First-principles data

Formula, Space group, Case, Method, Remark, Result, experiment
Zr2AgCu, "P4/mmm, tetragonal", -, AM05, -, volume 17.6 Å³ per atom, -
Mn2SnSe4, Cmmm, on the lattice of Mn2SnS4, PBEsol, -, magnetic moment 0.00 μB per atom, -
Zn3S2Te, "P3m1, trigonal", -, HSE06, -, computed smallest direct gap 1.264 eV, -
CsRbSn2O3, "R-3m, rhombohedral", under 4.5 GPa, LDA, -, computed smallest direct gap 0.383 eV, -
B2PSb, "R3m, rhombohedral", +0.5% [0001] uniaxial strain, PBEsol, -, "energy relative to the unstrained cell 0.336 meV/atom; uniaxial stress, positive in tension 1.528 GPa", -
Au2In2SnSb, "R3m, rhombohedral", -, PBEsol, -, elastic constant C33 89.29 GPa; elastic constant C44 11.06 GPa; Poisson's ratio (Hill average) 0.429; longitudinal speed of sound in a polycrystal 3.038 km/s; transverse speed of sound in a polycrystal 1.068 km/s; elastic Debye temperature 124.7 K, -
Sn2AsSe, R-3m, on the lattice of Sn2AsTe, r²SCAN, -, lowest optical phonon at the zone centre (negative if imaginary) -78.30 cm⁻¹, -
Zn2Si, "Fm-3m, cubic", under biaxial strain of -1% in the (001) plane, r²SCAN, -, volume 16.5 Å³ per atom, -
Lu3TeS2, "P-3m1, trigonal", -, PET-OMat-S (machine-learned potential), -, bulk modulus 85 GPa, -
La4Pd2Zn3Ag3, Fmm2, -, HSE06, -, computed band gap 0.00 eV, -
Ta3Ti2CN4, "P-6m2, hexagonal", at the lattice parameters of Ta3V2CN4, LDA, -, density of states within about 0.2 eV of the Fermi level 0.534 states/eV per atom; largest spin moment on one atom 0.000 μB, -
Mg2STe, R3m, -, HSE06, -, computed band gap 2.33 eV, -
MnP2, P6/mmm, -, r²SCAN, not the ground state, formation energy 0.39 eV per atom, -
w-BN, "P63mc, hexagonal", -, PBEsol, -, volume 5.9 Å³ per atom, BN (F-43m): volume 5.91 Å³/atom (diffraction)
RhAuAg4, "Pmmm, orthorhombic", -, N12, -, volume 16.5 Å³ per atom, -
MgMoSe4, P2/c, -, r²SCAN, -, lattice constant a 5.883 Å; lattice constant b 7.654 Å; lattice constant c 6.293 Å; density 5.112 g/cm³; mean distance to the nearest neighbour 2.457 Å; β of the conventional cell 90.13 °, -
K2ThI2Br4, C2/m, -, RS-DDH, -, computed band gap 6.15 eV, -
ZrTiMo2N4, "Pmmm, orthorhombic", -, HSE06, doubtful: it includes the strain energy of another functional's geometry, formation energy -0.90 eV per atom, -
CdZnSi2As4, "I-4, tetragonal", -, TASK, -, hole mass (harmonic mean over directions) 0.249 m_e, -
Ir2GaAl, P4/mmm, -, r²SCAN, -, elastic Debye temperature 310.1 K, -
MnCo3Ga4, "P4/mmm, tetragonal", -, MACE-MPA-0 (machine-learned potential), -, lowest optical phonon at the zone centre (negative if imaginary) 81.85 cm⁻¹, -
Cd4SSe2Te, R3m, -, Stillinger-Weber (force field), -, shear modulus (Hill average) 28.30 GPa; Young's modulus (Hill average) 71.61 GPa; elastic constant C11 88.59 GPa; elastic constant C12 31.55 GPa; elastic constant C13 30.04 GPa; elastic constant C33 97.91 GPa, -
Ti4C2AsP, P-6m2, -, SCAN, -, computed band gap 0.00 eV, -
Sc3GaN4, "Pmmm, orthorhombic", under biaxial strain of +1.6% in the (010) plane, HLE17, -, computed band gap 0.94 eV, -
epsilon-Ag3Sn, -, -, MACE-MPA-0 (machine-learned potential), without LO-TO splitting, highest zone-center phonon 131 cm⁻¹, -
In3GaP2Sb2, "Cm, monoclinic", -, PET-OMat-S+D3(BJ) (machine-learned potential), -, shear modulus (Hill average) 25.85 GPa; Young's modulus (Hill average) 66.67 GPa; highest zone-centre vibration of the computed cell 330.0 cm⁻¹; Poisson's ratio (Hill average) 0.289; Vickers hardness (empirical estimate) 3.904 GPa; longitudinal speed of sound in a polycrystal 4.085 km/s, -
Te4Bi3AsSe2, "Cm, monoclinic", -, r2SCAN+D3(BJ), -, density 7.215 g/cm³; mean distance to the nearest neighbour 2.920 Å; lattice constant a 20.54 Å; lattice constant b 4.213 Å; lattice constant c 7.341 Å; β of the conventional cell 96.88 °, -
TaAgCu2, "I4/mmm, tetragonal", at the lattice parameters of TaRuCu2, r²SCAN, -, computed band gap 0.00 eV, -
InBiO4, Cmmm, +1.5% biaxial strain in the (001) plane, r²SCAN, -, lowest optical phonon at the zone centre (negative if imaginary) 88.55 cm⁻¹, -
Rb2MnI4, "I4/mmm, tetragonal", under biaxial strain of -1.5% in the (001) plane, HSE06, -, lattice constant a 5.753 Å; lattice constant c 18.38 Å; density 4.005 g/cm³; mean distance to the nearest neighbour 3.124 Å; shortest distance from Rb to its first shell of neighbours 3.700 Å; longest distance from Rb to its first shell of neighbours 4.083 Å, -
BSeCl, Amm2, -1% uniaxial strain along [010], HSE06+D3, -, longest distance from Se to its first shell of neighbours 1.960 Å; mean transverse strain 0.048 %, -
SrMgNBr, "R-3m, rhombohedral", -, PBEsol, -, bulk modulus 61 GPa, -